Crystal & Symmetry & System & Functional & Remark & Result & observed \\
\hline
Cs$_4$Au$_6$S$_5$ & #157 & 1 GPa & DFT (r2SCAN) & - & change in volume -6.115 % & - \\
ilmenite CdSnO3 & R-3 & +2.4% uniaxial strain along [0001] & PET-OMAD-S+D3(BJ) (machine-learned potential) & - & energy relative to the unstrained cell 2.573 meV/atom; uniaxial stress, positive in tension 2.737 GPa & - \\
Pd3Fe2Ge4O14 & P321 & - & PBE+U & - & magnetic moment 0.17 μB/atom & - \\
rutile SnO$_2$ & - & +3% (001) biaxial strain & GW (G0W0 from PBEsol) & - & computed band gap 1.72 eV & unstrained SnO2 (rutile, P42/mnm): band gap = 3.5 eV \\
α-Li$_3$N & - & - & DFT (PBEsol) & doubtful & static dielectric constant 11.1 & static permittivity = 6 (along c, infrared reflectivity) \\
ZrN & #216 & - & DFT (PBEsol) & - & density of states within about 0.2 eV of the Fermi level 0.347 states/eV per atom; mean Fermi velocity 6.692 10⁵ m/s & - \\
Sb$_4$Se$_3$SI$_4$ & #6 & +2% [100] uniaxial strain, lateral dimensions fixed & DFT (r2SCAN) & doubtful: it includes the strain energy of another functional's geometry & energy relative to the unstrained cell -6.525 meV/atom & - \\
chalcopyrite CuGaSe2 & I-42d & +1.6% biaxial strain in the (001) plane, other dimensions held & DFT (LDA) & - & energy relative to the unstrained cell 5.375 meV/atom; mean in-plane stress, positive in tension 2.447 GPa & - \\
Lu$_4$AlNbO$_{10}$ & #9 & -3.6% (100) biaxial strain & DFT (r2SCAN) & - & computed smallest direct gap 3.793 eV & - \\
HfSi3C2Ge2 & P3m1 & - & DFT (PBEsol) & - & density 5.322 g/cm³; mean distance to the nearest neighbour 2.139 Å; lattice constant a 3.630 Å; lattice constant c 11.81 Å; mean distance from the Hf site to its 4 nearest neighbours 2.172 Å & - \\
ordered In$_{0.5}$Ga$_{0.5}$N & #115 & +1% [110] uniaxial strain & DFT (PBEsol) & - & energy relative to the unstrained cell 0.498 meV/atom; uniaxial stress, positive in tension 1.201 GPa & - \\
pyrite IrO$_2$ & - & +2% (111) biaxial strain & r2SCAN+D3(BJ)-ATM+SOC & doubtful & density of states within about 0.4 eV of the Fermi level 0.587 states/eV per atom & - \\
NbMnCoAl & #216 & - & DFT (PBEsol) & - & volume 12.8 Å³/atom & - \\
CoNiSi$_4$ & #123 & 6 GPa & DFT (PBEsol) & - & lowest optical phonon at the zone centre (negative if imaginary) 192.1 cm⁻¹ & - \\
TiO2 & P42/mnm & on the lattice of GeO2 & DFT (PBEsol) & - & mean distance to the nearest neighbour 1.892 Å; mean distance from the Ti site to its 6 nearest neighbours 1.898 Å & - \\
Eu$_2$Cd$_2$SiP & #59 & - & PBE+U & - & formation energy -0.43 eV/atom & - \\
LiZnN & F-43m & - & DFT (PBE) & - & hole mass (harmonic mean over directions) 0.214 m_e; shear modulus (Hill average) 83.74 GPa; Young's modulus (Hill average) 201.7 GPa; elastic constant C11 268.5 GPa; elastic constant C12 36.39 GPa & - \\
Nb$_6$PtAu & #200 & - & DFT (PBE) & - & density of states within about 0.2 eV of the Fermi level 1.225 states/eV per atom & - \\
Co2Ni & Cm & +3% uniaxial strain along [001] & DFT (r2SCAN) & - & lattice constant a 9.042 Å; lattice constant b 2.440 Å; lattice constant c 6.062 Å; density 9.095 g/cm³; mean distance to the nearest neighbour 2.428 Å; shortest distance from Co to its first shell of neighbours 2.419 Å & - \\
Sc6InAlN8 & Pmmm & +0.75% uniaxial strain along [100] & DFT (PBE) & - & longest distance from Al to its first shell of neighbours 2.189 Å; mean transverse strain -0.154 % & - \\
gamma-Ag$_3$SI & - & - & r2SCAN+D4 & - & formation energy -0.26 eV/atom & - \\
1T-NbSe$_2$ & - & -2% (0001) biaxial strain & GFN1-xTB (tight binding) & - & density of states within about 0.2 eV of the Fermi level 1.155 states/eV per atom; mean Fermi velocity 2.311 10⁵ m/s & - \\
Al4N3P & P3m1 & - & PBE+D3(BJ) & doubtful: the cell may not be fully relaxed & volume 17.2 Å³/atom & - \\
ordered Ga$_{0.625}$Al$_{0.375}$N & #8 & +2.4% (001) biaxial strain & HSE06@PBE & - & computed band gap 3.43 eV & - \\
Rb4SnS4 & P-43m & - & DFT (PBE) & - & volume 35.3 Å³/atom & Rb4SnS4 (P-43n): volume = 33.81 Å³/atom (294 K, diffraction) \\
Ag & #229 & - & PW91 & - & density of states within about 0.2 eV of the Fermi level 0.287 states/eV per atom; mean Fermi velocity 13.74 10⁵ m/s & - \\
LiInSe$_2$ & #33 & - & DFT (PBEsol) & - & electron effective mass 0.21 m_e & - \\
LaHg$_2$ & #191 & -3% (0001) biaxial strain & DFT (PBE) & - & strain normal to the (0001) plane 4.098 % & - \\
SrYIr$_4$C$_4$ & #22 & - & revPBE & - & volume 14.7 Å³/atom & - \\
ordered Sn$_{0.5}$Si$_{0.5}$C & #186 & - & SevenNet-l3i5 (machine-learned potential) & - & lowest optical phonon at the zone centre (negative if imaginary) 78.88 cm⁻¹ & - \\
TiCrN$_2$ & #123 & -1.2% (110) biaxial strain & DFT (PBEsol) & - & strain normal to the (110) plane 0.513 % & - \\
TiV$_3$O$_6$ & #146 & +0.5% (0001) biaxial strain & DFT (PBEsol) & - & lattice constant a 4.913 Å; lattice constant c 13.96 Å; density 5.065 g/cm³; mean distance to the nearest neighbour 1.953 Å; shortest distance from Ti to its first shell of neighbours 1.942 Å; longest distance from Ti to its first shell of neighbours 2.058 Å & - \\